Computed values

formula & symmetry & case & experimental value & theory & mean atomic volume [Å³ per atom] \\
\hline
TiAl & P-6m2 & - & - & DFT (LDA) & 16 \\
hexagonal BaVS3 & P63/mmc & - & volume 22.06 Å³/atom (diffraction) & MACE-MPA-0 (machine-learned potential) & 22 \\
rhombohedral Li2O6TaV & R-3 & - & - & DFT-PBE & 10 \\
rhombohedral BaNb3O6 & R3m & uniaxially strained by -0.5% along [0001] & unstrained BaNb3O6 (R3m): volume 13.19 Å³/atom (diffraction) & DFT-PBEsol & 12 \\
rhombohedral CoFeSi4 & R-3m & +1.2% biaxial strain parallel to (0001) & - & DFT-PBEsol & 13 \\
half-Heusler GeHfPt & - & - & - & DFT-PBE & 20 \\
B-Ta2O5 & C2/c & +1.2% biaxial strain in the (001) plane & unstrained Ta2O5 (Pmmm): volume 12.73 Å³/atom (diffraction) & DFT-r2SCAN & 12 \\
rhombohedral ordered Cd0.5Zn0.5Te & R3m & -3.6% biaxial strain parallel to (0001) & - & PET-OMat-S (machine-learned potential) & 31 \\
orthorhombic O2SZn3 & Cmc2_1 & +0.5% biaxial strain parallel to (001) & - & PET-OMat-S (machine-learned potential) & 15 \\
CaCu5-type Cu5Y & - & -1% biaxial strain parallel to (0001) & unstrained Cu5Y (P6/mmm): volume 14.81 Å³/atom (diffraction) & optB88-vdW & 14 \\
tetragonal GaKSe2 & I-42d & +1.6% biaxial strain parallel to (001) & - & DFT-PBEsol & 29 \\
rhombohedral CuNi & R-3m & - & - & EAM (force field) & 11 \\
monoclinic CoNiSi2Ti2 & P2_1/m & - & - & DFT-r2SCAN & 13 \\
WMoS2Te2 & P-6m2 & - & - & DFT (LDA) & 20 \\
Ga5P3As2 & R3m & -1.5% biaxial strain in the (0001) plane & - & GFN1-xTB (tight binding) & 23 \\
trigonal Be3Cd3S5Se & P3m1 & uniaxially strained by -1% along [0001] & - & PET-MAD-S 1.6 (machine-learned potential) & 20 \\